First-principles data

MoRh6Sn (P4/mmm)
functional: r²SCAN
density: 11.89 g/cc
⟨d_NN⟩: 2.685 Å
unit cell dimension a: 5.493 Å
unit-cell parameter c: 3.853 Å
Sn-site bond length averaged over the 12 nearest neighbours: 2.774 Å

MgCd3S2Se2 (Fmm2)
functional: PBEsol
remark: without LO-TO splitting
highest optical phonon frequency at Γ: 325 cm^-1

AgAlO2 (P63/mmc), +0.75% biaxial strain in the (11-20) plane
functional: r²SCAN
ε_s: 10.1

BaFBr (P-6m2), on the lattice of BaFI
functional: r²SCAN
calculated VBM–CBM gap: 5.07 eV
measured: unstrained BaFBr (P4/nmm): optical gap 7.6 eV (excitation spectrum threshold)

GeSiO4 (Cmmm), at 9 GPa
functional: HSE06
calculated minimum direct energy gap: 5.714 eV

Al5NAs4 (Imm2)
functional: optB86b-vdW
D(E) averaged from about 0.2 eV below to about 0.2 eV above E_F: 0.013 states/eV per atom

Ba2CN2BrI (Cm), at 1.5 GPa
functional: SCAN
calculated minimum direct energy gap: 4.324 eV

Si2CSn (Fmm2), -1.5% (010) biaxial strain
functional: PET-OMAD-S (machine-learned potential)
lowest optical phonon frequency at Γ (imaginary shown as negative): 138.8 cm^-1

MgCdInBi (Pmmm), -1.6% uniaxial strain along [001]
functional: LDA
cell volume per atom: 23.9 Å^3/atom

SrZnSn (P63/mmc)
functional: r2SCAN+rVV10+SOC
D(E) averaged from about 0.2 eV below to about 0.2 eV above E_F: 0.236 states/eV per atom

RuIrGe2 (Pmc21)
functional: HSE06
cell volume per atom: 14.7 Å^3/atom

CoCu5 (C2/m)
functional: r²SCAN
cell volume per atom: 11.5 Å^3/atom

Sc2AlF9 (P-3m1), -2.4% biaxial strain in the (0001) plane, other dimensions held
functional: r2SCAN+D3(BJ)-ATM
lowest optical phonon frequency at Γ (imaginary shown as negative): -72.32 cm^-1
direction-averaged optical dielectric constant: 2.059
isotropically averaged refractive index n(λ → ∞): 1.435
signed birefringence (n_ε − n_ω): 0.010

Cd3STe2 (Imm2), -3% (001) biaxial strain
functional: HSE06
calculated VBM–CBM gap: 1.29 eV

Sc2TaTi3Fe6 (I4mm)
functional: HSE06
calculated VBM–CBM gap: 0.00 eV

RbCsZn2As2 (P-3m1)
functional: LDA
formation energy per atom: -0.44 eV per atom

Ga2Al2N3As (Cm)
functional: TPSS
D(E) averaged from about 0.2 eV below to about 0.2 eV above E_F: 0.077 states/eV per atom

KCdP (P-6m2)
functional: PBEsol
remark: without LO-TO splitting
highest optical phonon frequency at Γ: 281 cm^-1

NbCrCo (Imma), at 6 GPa
functional: HSE06
cell volume per atom: 12.5 Å^3/atom

KNO2 (potassium nitrite) (Amm2)
functional: vdW-DF3-opt2
remark: without LO-TO splitting
highest optical phonon frequency at Γ: 1290 cm^-1

SnFe3Ge2 (P6/mmm)
functional: r²SCAN
magnetic moment per atom: 1.10 Bohr magnetons per atom

CaCd2Sb2 (P-3m1), at 2 GPa
functional: vdW-DF-cx
cell volume per atom: 27.2 Å^3/atom
measured: CaCd2Sb2 (P-3m1) at ambient pressure: volume 28.44 Å³/atom (diffraction)

Ag2TiSe3 (Imm2)
functional: MACE-MPA-0 (machine-learned potential)
VRH shear modulus G: 9.79 GPa
Young's modulus E in the Hill approximation: 27.07 GPa
Poisson's ratio from the Hill-averaged bulk and shear moduli: 0.382
longitudinal sound velocity v_l (polycrystalline): 3.182 km s⁻¹
transverse sound velocity v_t of the polycrystalline aggregate: 1.389 km s⁻¹
elastic-constant Debye temperature T_D: 155.1 K

VRu2Si (P4/mmm)
functional: r²SCAN
in-plane ρλ product: 6.899 10⁻¹⁶ Ω m²
out-of-plane (c-axis) ρλ product: 35.14 10⁻¹⁶ Ω m²